First-principles data

Calculations on GaCa2IO6 (space group R3, rhombohedral) with LC-ωPBE yield a calculated lowest direct band-gap energy E_dir of 10.15 eV, a Voigt–Reuss–Hill shear modulus of 31.69 GPa, an aggregate Young's modulus Y (VRH) of 80.92 GPa, an elastic tensor component C11 of 143.0 GPa, an elastic tensor component C12 of 59.07 GPa and an elastic tensor component C13 of 31.35 GPa. With WC, we obtain for Ba2ZrPbO6 (space group Fm-3m) a calculated lowest direct band-gap energy E_dir of 2.444 eV. Calculations on ordered SrS0.5Se0.5 (space group R3m, rhombohedral) with DD-RSH-CAM yield a calculated lowest direct band-gap energy E_dir of 4.320 eV. Calculations on Mg3NSb (space group Pm-3m, cubic) with HSE06 yield a calculated lowest direct band-gap energy E_dir of 1.562 eV. Experimentally, Mg3NSb (Pm-3m) has a smallest direct gap of 1.3 eV (film, 295 K, optical absorption onset). With HSE12, we obtain for tetragonal silicon disulfide (space group I-42d, tetragonal) (+3.38% shear strain between [110] and [001]) a calculated lowest direct band-gap energy E_dir of 4.636 eV. Calculations on ZrS2 (zirconium disulfide) (space group R-3m, rhombohedral) with HSE06+D3(BJ) yield a calculated lowest direct band-gap energy E_dir of 2.406 eV. With HSE06, we obtain for RbMgZnBO3Br2 (space group R3) (on the lattice of KMgZnBO3Br2) a calculated lowest direct band-gap energy E_dir of 5.646 eV. Calculations on TlLaNa2I6 (space group R3, rhombohedral) (at 1 GPa) with DD-RSH-CAM yield a calculated lowest direct band-gap energy E_dir of 4.716 eV. With HSE03, we obtain for 4H-silicon carbide (-1% biaxial strain in the (10-10) plane) a calculated lowest direct band-gap energy E_dir of 4.144 eV. In experiments on unstrained SiC (3C, F-43m), the smallest direct gap is 5.8 eV (X5v-X1c critical point transition, assigned with band calculation, reflectivity). Calculations on AgLaMg2F8 (space group I4/mmm, tetragonal) with TASK yield a calculated lowest direct band-gap energy E_dir of 5.144 eV. Calculations on AuCa2N (space group R3m, rhombohedral) (on the lattice of Sr2AuN) with GW (G0W0 from r2SCAN) yield a calculated lowest direct band-gap energy E_dir of 1.111 eV. Calculations on LuLaSi2O7 (space group C2, monoclinic) with sX-LDA yield a calculated lowest direct band-gap energy E_dir of 6.133 eV.